First-principles data

Crystal  Space group  Case  observed  Functional  Remark  Result
hexagonal BiTeI  P63mc, no. 186  -  BiTeI (trigonal layered ambient-pressure phase, P3m1): highest zone-centre phonon = 150 cm⁻¹ (single crystal, polarised Raman spectroscopy)  PBE+D3(BJ)  without LO-TO splitting  top zone-centre optical mode 155 cm⁻¹
rhombohedral ordered InP0.6As0.4  R3m, no. 160  biaxially strained by -2.4% in the (0001) plane  -  GFN1-xTB (tight binding)  -  E(ε) − E(0) 10.29 meV atom⁻¹; ⟨σ_∥⟩ (tension positive) -2.571 GPa
orthorhombic tantalum oxide (Ta2O5)  Cmmm, no. 65  -  Ta2O5 (phase not stated): band gap = 4.2 eV (300 K)  GGA-PBE  -  calculated bandgap energy 2.16 eV
monoclinic ordered Sn0.1Ge0.8Si0.1  Cm, no. 8  -  -  GGA-PBEsol  -  min. Sn–1NN distance 2.590 angstrom; longest Sn bond length in the first coordination shell 2.630 angstrom
tetragonal ordered TlBr0.5Cl0.5  P4/mmm, no. 123  -  -  PET-MAD-S 1.6 (machine-learned potential)  -  ΔH_f -1.14 eV atom⁻¹
1T-PdTe2  -  -  -  GGA-PBE  -  electronic density of states near the Fermi level (within about 0.2 eV) 0.501 states/eV per atom
monoclinic lithium vanadium chromium oxide (Li2VCrO4)  C2/m, no. 12  -3% [001] uniaxial strain  -  PET-OMat-S (machine-learned potential)  -  E(ε) − E(0) 5.939 meV atom⁻¹; longitudinal stress in uniaxial tension (+) or compression (−) -6.880 GPa
monoclinic platinum nickel silicide (Pt3NiSi4)  Pm, no. 6  -  -  PET-OMat-S (machine-learned potential)  without LO-TO splitting  top zone-centre optical mode 426 cm⁻¹
rhombohedral Ag  R-3m, no. 166  -  Ag (Fm-3m): volume = 16.87 Å³/atom (diffraction)  GGA-PBEsol  -  average volume per atom 16.7 Å^3/atom
CuBSe2  P3m1  -  -  HSE06  -  calculated bandgap energy 0.00 eV
rhombohedral GeSnSTe  R3m, no. 160  -  -  MACE-MPA-0 (machine-learned potential)  -  average volume per atom 27.4 Å^3/atom
rhombohedral SbAlP2  R3m, no. 160  -  -  GGA-PBE  without LO-TO splitting  top zone-centre optical mode 471 cm⁻¹